First-principles data

Sb4O4(SO4)(OH)2 in #29
functional: r2SCAN+rVV10
average volume per atom: 14.1 A^3/atom
measured: volume = 14.23 Å³/atom (diffraction)

Ag2BrCl3 in #166
functional: r2SCAN
average volume per atom: 25.2 A^3/atom

SbAsO3 in I41md
functional: PBE
average volume per atom: 19.6 A^3/atom
measured: SbAsO3 (P21/c): volume = 16.22 Å³/atom (diffraction)

Sr2Fe2O5 in P4/mmm
functional: r2SCAN
average volume per atom: 12.6 A^3/atom
measured: Sr2Fe2O5 (Ima2): volume = 13.57 Å³/atom (diffraction)

Tl3Cu8S8 in #139
functional: r2SCAN+rVV10
average volume per atom: 18.4 A^3/atom

LaAcMo2N6 in Pc
functional: r2SCAN+D4
average volume per atom: 13.3 A^3/atom

SrIn2AsP in #164
functional: r2SCAN+rVV10
average volume per atom: 27.1 A^3/atom

LiCd2InTe4 in #121
functional: HSE06
average volume per atom: 34.5 A^3/atom

CsLuOF2 in P4/mmm
functional: r2SCAN+rVV10
average volume per atom: 17.1 A^3/atom

FeCr2Cl6 in #58
functional: r2SCAN+U+rVV10
average volume per atom: 21.7 A^3/atom

PdAl2S4 in #14
functional: r2SCAN+rVV10
average volume per atom: 20.9 A^3/atom

ScMgAu4 in #123
functional: r2SCAN
average volume per atom: 18.0 A^3/atom

YCoSn in #216
functional: r2SCAN
average volume per atom: 22.9 A^3/atom

Li2CrN2 in P-4m2
functional: r2SCAN
average volume per atom: 9.2 A^3/atom

NaLuS2 in #166
functional: r2SCAN+rVV10
average volume per atom: 21.3 A^3/atom
measured: volume = 21.69 Å³/atom (300 K, diffraction)

CuCrBr5 in #12
functional: r2SCAN+rVV10
average volume per atom: 25.7 A^3/atom

tavorite-type Fe(SO4)(OH) in C2/c
functional: r2SCAN+U
average volume per atom: 10.7 A^3/atom

In(OH)3 in #1
functional: r2SCAN+rVV10
average volume per atom: 9.7 A^3/atom

TlFeMo2O8 in P-3m1
functional: r2SCAN+U
average volume per atom: 17.3 A^3/atom

NiP2O6 in C2/c
functional: r2SCAN+U
average volume per atom: 11.1 A^3/atom

Sr2FeCrO6 in #225
functional: r2SCAN
average volume per atom: 11.3 A^3/atom

CaPt3O6 in Cmmm
functional: r2SCAN
average volume per atom: 11.9 A^3/atom

Ba3Zn2As4 in #12
functional: r2SCAN
average volume per atom: 28.2 A^3/atom
measured: volume = 28.08 Å³/atom (296 K, diffraction)

Ca3Ac2Ta2N6 in #139
functional: r2SCAN
average volume per atom: 19.5 A^3/atom

Ru2Si in Pnma
functional: r2SCAN
average volume per atom: 13.0 A^3/atom

K2Ca3Ge8 in #1
functional: r2SCAN
average volume per atom: 29.1 A^3/atom

RbLaTiO4 in #129
functional: r2SCAN+rVV10
average volume per atom: 14.6 A^3/atom

RaBaPbO4 in P4/mmm
functional: r2SCAN
average volume per atom: 18.2 A^3/atom

BaBr2F8 in #97
functional: PBEsol
average volume per atom: 19.1 A^3/atom

Gd2MgZn in #225
functional: PBE
average volume per atom: 25.6 A^3/atom

RbCdSb in #62
functional: HSEsol
average volume per atom: 30.6 A^3/atom

Zr4NiBi2 in #140
functional: PBE
average volume per atom: 23.2 A^3/atom